The Rh_{Cd} defect in Cd₂SnO₄ in Pbam, no. 55 (substitution level 1/8) was studied in r²SCAN, where its calculated largest gap near EF equals 0.267 eV and its calculated electronic gap between occupied and empty levels equals 0.000 eV. The V_{Tl}⁰ defect in Tl₂PdBr₄ in P4/mmm, no. 123 (28-atom simulation cell) was studied in HSE, where its calculated largest gap near EF equals 1.724 eV and its calculated electronic gap between occupied and empty levels equals 0.000 eV. Within LC-ωPBE, the V_{Mg}⁰ defect (site 2 of 3) in Mg₃Cd₃Zn₂O₈ in Amm2, no. 38 (32-atom simulation cell) (remark: doubtful: the run may have ended in a false, metastable or unconverged electronic or spin state) is found to have a calculated largest gap near EF of 1.763 eV, a calculated electronic gap between occupied and empty levels of 0.000 eV and a maximum site-projected spin moment of 0.781 μB. Pb substituting for Bi (site 1 of 2) in GeBi2S2Te2 in R3m (1 in 8) was studied in rVV10, where its calculated largest gap near EF equals 0.548 eV and its calculated electronic gap between occupied and empty levels equals 0.000 eV. Within HSE, a neutral S interstitial in CdZnS2 in F-43m (32-atom cell) is found to have a calculated largest gap near EF of 1.987 eV and a calculated electronic gap between occupied and empty levels of 1.987 eV. As measured, undoped Cs2Ag2TiS4 (P42/mcm) has a band gap of 2.44 eV (optical absorption). Within HSE, the Zr_{Ti} defect in Cs₂Ag₂TiS₄ in P4₂/mcm, no. 132 (substitution level 1/4) is found to have a calculated largest gap near EF of 2.604 eV and a calculated electronic gap between occupied and empty levels of 2.604 eV. The V_{F}⁰ defect (site 4 of 4) in KSb₄F₁₃ in I4̄, no. 82 (36-atom simulation cell) was studied in HSE, where its calculated largest gap near EF equals 2.342 eV, its calculated electronic gap between occupied and empty levels equals 2.342 eV, its M_tot per cell equals 1 μB and its maximum site-projected spin moment equals 0.160 μB. The Ge_{Ni} defect (site 2 of 2) in ScSbNi₂O₆ in R3, no. 146 (substitution level 1/8) was studied in DD-RSH-CAM, where its calculated largest gap near EF equals 3.172 eV, its calculated electronic gap between occupied and empty levels equals 3.172 eV, its M_tot per cell equals 2 μB and its maximum site-projected spin moment equals 1.818 μB. Within HSE, a neutral F vacancy (site 1 of 2) in Ba2GeTe2F2 in P-4m2 (28-atom cell) is found to have a calculated largest gap near EF of 0.809 eV and a calculated electronic gap between occupied and empty levels of 0.000 eV. Experiment gives undoped AgAlS2 (chalcopyrite, I-42d) a band gap of 3.13 eV. The Ca_{Ag} defect in chalcopyrite AgAlS₂ (substitution level 1/8) was studied in GGA-PBEsol, where its calculated largest gap near EF equals 1.797 eV and its calculated electronic gap between occupied and empty levels equals 0.000 eV. Experiment gives undoped MgSiO3 (enstatite, Pbca) a band gap of 8.8 eV (300 K, normal-incidence specular reflectance). H substituting for O in akimotoite (MgSiO3) in R-3 (1 in 42) was studied in HSE06+SOC, where its calculated largest gap near EF equals 4.690 eV, its calculated electronic gap between occupied and empty levels equals 2.487 eV, its M_tot per cell equals 1 μB, its maximum site-projected spin moment equals 0.165 μB and its magnitude of the largest atomic orbital magnetic moment equals 0.000 μB. The Sn_{Ge} defect in GeF₂ in P2₁2₁2₁, no. 19 (with 6.25% tin) was studied in HSE, where its calculated largest gap near EF equals 5.090 eV and its calculated electronic gap between occupied and empty levels equals 5.090 eV. In experiments on WO3 (P21/c), the band gap is 2.8 eV (n-type). The Co_{W} defect (site 1 of 2) in monoclinic WO₃ in P2₁/c, no. 14 (substitution level 1/8) was studied in GGA-PBEsol, where its calculated largest gap near EF equals 0.701 eV and its calculated electronic gap between occupied and empty levels equals 0.701 eV. Within B3PW91, NaHCN₂ in Pbcm, no. 57 is found to have a calculated largest gap near EF of 5.968 eV and a calculated electronic gap between occupied and empty levels of 5.968 eV. Measurements on SrTiP2O8 (phase not stated) find an optical gap of 3.6 eV (UV absorption edge, UV-Vis absorption). SrTiP₂O₈ in C2/c, no. 15 was studied in EV93, where its calculated largest gap near EF equals 2.935 eV and its calculated electronic gap between occupied and empty levels equals 2.935 eV. In the lab, GaN (F-43m) shows a band gap of 3.28 eV. Within HSE, cubic GaN is found to have a calculated largest gap near EF of 3.033 eV and a calculated electronic gap between occupied and empty levels of 3.033 eV. Within HISS, the V_{P}⁰ defect (site 1 of 3) in Ga₂Al₃N₂P₃ in P1, no. 1 (30-atom simulation cell) is found to have a calculated largest gap near EF of 0.539 eV, a calculated electronic gap between occupied and empty levels of 0.539 eV, a M_tot per cell of 1 μB and a maximum site-projected spin moment of 0.150 μB. Within HSE, the Cd_{Ga}⁰ defect in CdGa₂SiO₆ in P3̄m1, no. 164 (40-atom simulation cell) (remark: doubtful: a hybrid seldom loses a moment, so this one has probably kept a false state from its start) is found to have a calculated largest gap near EF of 2.068 eV, a calculated electronic gap between occupied and empty levels of 0.000 eV, a M_tot per cell of 0.000 μB and a maximum site-projected spin moment of 0.195 μB. The S_{Se}⁰ defect (3-fold site) in a sheet of Sb₆S₄Se₂Te₃ (30-atom simulation cell) was studied in r²SCAN, where its calculated largest gap near EF equals 0.788 eV and its calculated electronic gap between occupied and empty levels equals 0.788 eV. A free-standing 2D crystal of MoSSe was studied in HSE, where its calculated largest gap near EF equals 2.123 eV and its calculated electronic gap between occupied and empty levels equals 2.123 eV. The Rh_{Cu} defect in stannite-type Cu₂CdSiTe₄ (substitution level 1/8) was studied in DD-RSH-CAM (remark: doubtful: a hybrid seldom loses a moment, so this one has probably kept a false state from its start), where its calculated largest gap near EF equals 0.289 eV, its calculated electronic gap between occupied and empty levels equals 0.000 eV, its M_tot per cell equals 0.000 μB and its maximum site-projected spin moment equals 0.001 μB. Ge₉Si₇ in P3m1, no. 156 was studied in optB88-vdW, where its calculated largest gap near EF equals 0.447 eV and its calculated electronic gap between occupied and empty levels equals 0.447 eV. When undoped Cu2ZnSiSe4 (orthorhombic, wurtzite-derived, Pmn21) is measured, the band gap is 2.2 eV. Within HSE, the V_{Cu}⁰ defect in stannite Cu₂ZnSiSe₄ (32-atom simulation cell) is found to have a calculated largest gap near EF of 1.719 eV and a calculated electronic gap between occupied and empty levels of 0.000 eV. The S_{O} defect (next to 2 Cu) in YCuO₃ in Pbcm, no. 57 (substitution level 1/24) was studied in TM, where its calculated largest gap near EF equals 1.021 eV and its calculated electronic gap between occupied and empty levels equals 1.021 eV.